DFT results

r2SCAN meta-GGA gives orthorhombic Al$_3$Mg (space group Cmmm) (+3% equibiaxial strain in (001)) a volume of 17.8 Å³/atom.
DFT (PBEsol) predicts that LiZn2 (space group P6/mmm) has a volume of 14.3 Å³/atom.
DFT-LDA gives HfMoN2 (space group P-3m1) (+2% biaxial strain in the (0001) plane) a volume of 10.8 Å³/atom.
DFT (PBE) gives hexagonal hafnium mononitride (space group P6$_3$/mmc) a volume of 11.6 Å³/atom. When HfN (Fm-3m) is measured, the volume is 11.53 Å³/atom (diffraction).
PBE+D3(BJ) predicts that monoclinic aluminum trichloride (space group C2/m) has a volume of 22.5 Å³/atom. Experimentally, it has a volume of 22.09 Å³/atom (diffraction).
r2SCAN+D3(BJ) predicts that Mo3ReS4Te4 (space group Pm) has a volume of 21.3 Å³/atom.
DFT (PBEsol) predicts that bcc Fe (space group Im-3m) has a volume of 10.8 Å³/atom. Experimentally, it has a volume of 11.84 Å³/atom (diffraction).
DFT-LDA gives tetragonal ZnPbTe$_2$ (space group P$\bar{4}$m2) a volume of 35.9 Å³/atom.
PBE+D2 predicts that MgTi2O4 (space group Fd-3m) has a volume of 10.8 Å³/atom.
r2SCAN meta-GGA gives tetragonal Zn$_4$Ni$_3$Cu (space group I4/mmm) (+1.6% equibiaxial strain in (001)) a volume of 11.9 Å³/atom.
PET-OMAD-S+D3(BJ) (machine-learned potential) gives trigonal InAgPCl (space group P3m1) (+1.5% equibiaxial strain in (10$\bar{1}$0)) a volume of 25.2 Å³/atom.
SevenNet-0 (machine-learned potential) predicts that rhombohedral AlAuO$_2$ (space group R3m) (at 4.5 GPa) has a volume of 11.0 Å³/atom.